Simulation summary

With r²SCAN, we obtain for Hf2BBi (P6_3/mmc) a heat of formation of -0.6 eV/atom. With r²SCAN, we obtain for Pd2AgH2 (I4/mmm) a heat of formation of -0.1 eV/atom. Calculations on KBeCl3 (R3m) with HSE06 yield a heat of formation of -1.8 eV/atom. With r2SCAN+D4, we obtain for CuI (Cmme) a heat of formation of -0.2 eV/atom. Experimentally, CuI (F-43m) has a formation enthalpy of -67.8 kJ/mol (298.15 K). Calculations on LuCo3O6 (Cmcm) with r²SCAN yield a heat of formation of -1.9 eV/atom. With PBE, we obtain for TiCu4Ag (F-43m) a heat of formation of 0.0 eV/atom. Calculations on polar LiOsO3 with PBEsol yield a heat of formation of -1.4 eV/atom. Calculations on LiAlO2 (P63mc) with r²SCAN yield a heat of formation of -2.9 eV/atom. Experiment gives LiAlO2 (P41212) a formation enthalpy of -1190 kJ/mol (298 K, Kubaschewski's thermochemical tables). With r²SCAN, we obtain for LiSCN (Pmn2_1) a heat of formation of -0.4 eV/atom. With r²SCAN, we obtain for LiPd (Fd-3m) a heat of formation of -0.4 eV/atom. Calculations on Rh3Sn (I4/mmm) with r²SCAN yield a heat of formation of -0.3 eV/atom. With r2SCAN+rVV10, we obtain for In2Te2Se (Cc) a heat of formation of -0.5 eV/atom. With r²SCAN, we obtain for Ti4AlGeN2 (P-6m2) a heat of formation of -1.3 eV/atom. With PBEsol, we obtain for Li9Hg (R-3m) a heat of formation of -0.1 eV/atom. With r²SCAN, we obtain for Li7B2 (P-3m1) a heat of formation of -0.1 eV/atom. With r²SCAN, we obtain for Ca2Cd2N (R-3m) a heat of formation of -0.6 eV/atom. With optB86b-vdW, we obtain for CdS (P3m1) a heat of formation of -0.6 eV/atom. As measured, CdS (hexagonal, P63mc) has a formation enthalpy of -161.9 kJ/mol. With r2SCAN+rVV10, we obtain for TaO2(ClO2) (P321) a heat of formation of -1.6 eV/atom. With r2SCAN+rVV10, we obtain for gratonite (Pb9As4S15) a heat of formation of -0.5 eV/atom. With r²SCAN, we obtain for brannerite-type MgV2O6 a heat of formation of -2.7 eV/atom. In experiments on MgV2O6 (C2/m), the formation enthalpy is -2208.3 kJ/mol (298 K). Calculations on SrCuBi (P6_3/mmc) with r²SCAN yield a heat of formation of -0.6 eV/atom. Calculations on Ca3Dy3(BO3)5 (P63mc) with PBEsol yield a heat of formation of -3.1 eV/atom. Calculations on Ga2NbSbO8 (P2) with r²SCAN yield a heat of formation of -2.2 eV/atom. With r2SCAN+rVV10, we obtain for KAlO2 (P4_12_12) a heat of formation of -2.8 eV/atom. Measurements on KAlO2 (Pbca) find a formation enthalpy of -1141 kJ/mol (298 K). With r²SCAN, we obtain for Os2B3 (Cmcm) a heat of formation of 0.4 eV/atom. With r²SCAN, we obtain for Au2TlSb (P-6m2) a heat of formation of 0.0 eV/atom. Calculations on LuRuB2 (Pnma) with r²SCAN yield a heat of formation of -0.7 eV/atom. With r2SCAN+rVV10, we obtain for CoScTe (F-43m) a heat of formation of -0.8 eV/atom. With r2SCAN+rVV10, we obtain for Tl3TaS4 (I-43m) a heat of formation of -0.8 eV/atom. With rev-vdW-DF2, we obtain for KCu2S2 (Pnnm) a heat of formation of -0.6 eV/atom. With PBEsol, we obtain for K2PbSnO3 (P21) a heat of formation of -1.4 eV/atom. Calculations on sulvanite-type Cu3TaSe4 (P-43m) with HSE06 yield a heat of formation of -0.7 eV/atom.